First-principles data

According to DFT (r2SCAN), Lu3FeO6 (Cmc21) (on the lattice of La3FeO6) has a net magnetization of 0.5 μB per atom.

At the hybrid DFT (HSE06) level, hexagonal Sr3MnN3 (#176) (+0.5% (0001) biaxial strain) shows a largest atomic spin magnetic moment of 1.842 μB.

At the DFT (LDA) level, monoclinic CuNbO3 (#12) shows a theoretical VBM–CBM gap of 1.1 eV. In the lab, it shows an optical gap of 2.0 eV (at an unstated temperature).

According to DFT (LDA), beta-zirconium nitride bromide has a modulus of rigidity (Hill average) of 28.42 GPa, a Young's modulus (Voigt–Reuss–Hill average) of 73.50 GPa, a C11 of 185.9 GPa, a C12 of 83.02 GPa and a C13 of 20.37 GPa.

At the DFT-PBEsol level, rhombohedral ScLuO3 (#167) shows a V/N of 13 A^3/atom.

According to DFT (LDA), cubic BaSrAgP (#216) has a V/N of 27 A^3/atom.

According to DFT (r2SCAN), orthorhombic Fe2PtNi5 (#65) has a theoretical VBM–CBM gap of 0.0 eV.

At the PBEsol+D3(BJ) level, trigonal CaSn2S3 (#164) (at a pressure of 3 GPa) (remark: doubtful: the gap is so narrow that the bands may be crossed or inverted) shows a theoretical min. direct gap of 0.103 eV.